With rev-vdW-DF2, we obtain for HfTiC (space group F-43m) a volume per atom of 14.9 A^3/atom.
Calculations on BiAgSr (space group P6_3mc, no. 186) with PBE yield a volume per atom of 30.5 A^3/atom. In the lab, BiAgSr (P63/mmc) shows a volume of 29.10 Å³/atom (diffraction).